First-principles data

[LDA] monoclinic molybdenum(VI) oxide (C2/c): volume = 13.8 Å³/atom; vs expt.: MoO3 (Pnma): volume 12.69 Å³/atom (diffraction)
[r2SCAN] rhombohedral MoZr2Y12NaO24 (R-3): bulk modulus = 143 GPa
[HSEsol] Ca3HgO2(O2)2 (C2): volume = 14.3 Å³/atom
[vdW-DF3-opt2] Tl2Ge7S8 (P21/c): volume = 22.8 Å³/atom
[r2SCAN+rVV10] AlSeF7 (P-1): energy of formation = -2.75 eV/atom
[r2SCAN] rhombohedral Pt2PdBa (R-3m), (0001) slab: surface energy = 0.87 J/m2
[optB86b-vdW] orthorhombic BiGeTe3 (Cmc21): net moment = 0.00 μB/atom
[r2SCAN] monoclinic Pa2GeO6 (C2/c): net moment = 0.00 μB/atom
[HSE06, as a correction to r2SCAN+rVV10] FeHfTe (F-43m), (110) surface: ionisation energy by HSE06 at the most stable face = 3.84 eV, electron affinity by HSE06 = 2.01 eV
[r2SCAN+rVV10] triclinic Nb3AgF18 (P-1), treated as non-magnetic: energy of formation = -2.94 eV/atom
[r2SCAN] monoclinic CuBaGe (C2/m), (130) slab: work function = 2.86 eV
[r2SCAN] tetragonal Hg3AuPd4 (P4/mmm), (112) slab, slab: large: adsorption energy of H by r2SCAN = -0.35 eV, adsorption energy of S by r2SCAN = -0.68 eV, adsorption energy of H less that of S by r2SCAN = 0.32 eV
[r2SCAN+rVV10] monoclinic SnIn2ZnN4 (Pc): density = 6.78 g/cm³, energy above competing phases = 3 meV/atom, cohesive energy = 3.85 eV/atom
[r2SCAN+U] orthorhombic Ge7V3O20 (Cmmm): shear modulus = 147 GPa, Young's modulus = 371 GPa
[HSE06 with spin-orbit coupling where it matters, at 300 K] cubic Si3P2S3 (Fm-3m), carriers: electrons: density-of-states mass of the electrons in HSE06 = 1.53 mₑ
[r2SCAN] LiBa2YH4O2 (I4/mmm), (112) surface: surface energy = 0.49 J/m2
[r2SCAN] orthorhombic Ir3Co7 (Amm2): volume = 12.1 Å³/atom
[r2SCAN] monoclinic Ca3CdO8 (P2): density = 3.97 g/cm³, energy above competing phases = 83 meV/atom, cohesive energy = 4.26 eV/atom
[G0W0 with the Bethe-Salpeter equation (from r2SCAN)] cubic magnesia (Fm-3m): theoretical optical gap by G0W0 and the Bethe-Salpeter equation = 7.65 eV, energy of the lowest direct exciton by G0W0 and the Bethe-Salpeter equation = 7.65 eV, theoretical binding energy of the exciton that the optical gap counts = 0.46 eV; vs expt.: band gap 7.8 eV (direct)
[r2SCAN] tetragonal TiZr4HfMg2N8 (I4/mmm): bulk modulus = 243 GPa
[r2SCAN] tetragonal CrFe3N4 (P-4m2), dilute Cu impurity: heat of solution of Cu = 1.24 eV, heat of solution of Cu at saturation = 1.24 eV, change of volume by one atom of Cu = -0.9 Å³, excess of the heat at saturation over that from the element = 0.00 eV
[r2SCAN] tetragonal ZnLa2O4 (I4/mmm): shear modulus = 58 GPa, Young's modulus = 152 GPa
[r2SCAN] Sm3Al3V2O12 (Ia-3d), neutral Al vacancy (remark: 4f moments left out): change of the net moment by a vacancy = -3 μB
[r2SCANh] orthorhombic RhAg47S24 (Amm2): volume = 20.6 Å³/atom